compound & symmetry & case & experiment & theory & remark & result \\
\hline
cubic Hf4CN3 & Pm-3m & - & - & WC & - & cell volume per atom 11.7 Å³ per atom \\
InScN2 & P3m1 & Cd substituting for Sc, under -1% of biaxial strain in the (0001) plane, 1 in 9 & - & DFT (LDA) & - & net spin magnetization integrated over the cell 0.999 μB; largest local magnetic moment (spin contribution) 0.338 μB \\
rhombohedral ordered Si0.25Ge0.75 (11-20) & R3m & 6.0 Å thick hydrogen-passivated film & - & DFT-PBE & - & electron affinity (EA) 3.36 eV \\
Ga4AlP5 & I-4m2 & (100) surface, 5.8 Å film & - & DFT-PBEsol & - & avg. NN distance r_NN 2.337 Å; slab thickness between the outermost nuclei 4.285 Å; closest atom–atom distance 2.318 Å \\
trigonal Te2MoO9 & P-3m1 & - & - & DFT-PBE & doubtful: the gap is so narrow that the bands may be inverted & conduction-band effective mass 0.22 mₑ \\
hexagonal MoP & P-6m2 & - & volume 14.35 Å³/atom (diffraction) & DFT-PBEsol & - & cell volume per atom 14.1 Å³ per atom \\
MnCoAlSi & F-43m & (110) surface, 5.9 Å film & - & DFT-PBE & doubtful & density of states within about 0.2 eV of the Fermi energy 1.390 states/eV per atom \\
tetragonal ZrSiO4 (100) & I-4m2 & 9.3 Å thick film & - & DFT-PBEsol & - & avg. NN distance r_NN 1.812 Å; slab thickness between the outermost nuclei 8.255 Å; closest atom–atom distance 1.642 Å \\
C14 TaCo2 & P6_3/mmc & - & - & DFT-PBE & - & density of states within about 0.4 eV of the Fermi energy 1.383 states/eV per atom \\
Al4PSbAs2 & I-4 & neutral As vacancy (site 2 of 2), 32-atom cell & - & DFT-r2SCAN & - & theoretical largest E_g near the Fermi energy 0.432 eV; theoretical energy gap between occupied and unoccupied states 0.298 eV \\
rhombohedral ordered AlP0.8As0.2 & R3m & - & - & PET-OMAD-S+D3(BJ) (machine-learned potential) & - & cell volume per atom 20.4 Å³ per atom \\
tetragonal ordered Ge0.25Si0.75O2 & P-4 & antimony substitutional on silicon (Sb_Si) (site 2 of 2), sublattice concentration 1/6 & - & DFT-PBEsol & doubtful & substitution energy E_sub 6.39 eV \\
trigonal ZnSiN2 & P3m1 & neutral silicon vacancy (V_Si), 36-site supercell, all Δμ = 0 relative to the elemental phases & - & PET-OMat-S (machine-learned potential) & - & E_f 4.20 eV \\
KNO3 phase IV (010) & - & 10.6 Å thick film & - & PBEsol+D3 & - & surface energy per unit area 0.46 J/m² \\
orthorhombic Sn3PbGe2Si2 & Fmm2 & - & - & DFT (LDA) & - & density of states within about 0.4 eV of the Fermi energy 0.153 states/eV per atom; ΔH_mix relative to Sn2GeSi (Pmm2) and Pb2GeSi (Pmm2) 13.01 meV/atom \\
monoclinic TiSnS2Se2 & P2/m & isolated sheet, layer count 1 & - & DFT (LDA) & - & E_form -0.74 eV/atom \\